r²SCAN gives the (10-10) surface plane of Hf9W4Se [P63/mmc, no. 194] a surface energy γ of 1.76 J m-2.
r²SCAN gives the (631) surface plane of Fe8Co [I4/mmm, no. 139] a workfunction of 4.12 eV.
DD-r2SCANH with spin-orbit coupling predicts that ZnGa2GeN4 [I-42m, no. 121] has a calculated energy gap of 3.48 eV. Experimentally, ZnGa2GeN4 (alloy, P63mc) has a band gap of 3.02 eV.
linear response in r2SCAN predicts that B20 PdGa has a λ of 0.27.
B3LYP predicts that Ruddlesden–Popper Ba3Zr2O7 has a net spin moment of 0.00 μ_B/atom.
r²SCAN gives Sc5Zr4N10 [C2/m, no. 12] a width of the transparency window above the lowest plasmon of 0.83 eV, a width of the hyperbolic energy window of 0.00 eV, a chroma C* of 5, a perceptual lightness L* of 61, an a* of -3 and a color coordinate b* of -4.
derived from AMSET without the carriers' screening of phonons (r2SCAN's bands fitted to HSE06's, with spin-orbit coupling), and from the phonons' Boltzmann equation (r2SCAN+rVV10) gives BaSrMgP2 [Cmc21, no. 36] a figure of merit zT at 900 K and optimal electron doping, with κl scaled from its 300 K value of 0.54.
HSE06 gives Mg2HgN2 [I4/mmm, no. 139] a calculated smallest direct gap of 0.45 eV.